First-principles data

1. Cu2RbSe4Ta (I-4m2): r²SCAN+rVV10 volume per atom 28.8 Å^3/atom; vs measured: Cu2RbSe4Ta (Ama2): volume = 26.66 Å³/atom (diffraction)
2. O6Pt2Th (P-31m): r2SCAN meta-GGA volume per atom 13.2 Å^3/atom
3. Al15N24TcY8 (P1): r²SCANh volume per atom 12.4 Å^3/atom
4. Pt2Re (P-3m1): r²SCAN+rVV10 volume per atom 14.8 Å^3/atom
5. BCo6MnNi6 (R-3): r2SCAN meta-GGA volume per atom 10.7 Å^3/atom
6. LiTh2I3 (I4/mmm): r²SCAN+rVV10 volume per atom 32.6 Å^3/atom
7. F4HgS4SnSr3 (C2221): r2SCAN meta-GGA volume per atom 21.8 Å^3/atom
8. Mo3Sb5Te2 (I4/mmm): r²SCAN+rVV10 volume per atom 22.1 Å^3/atom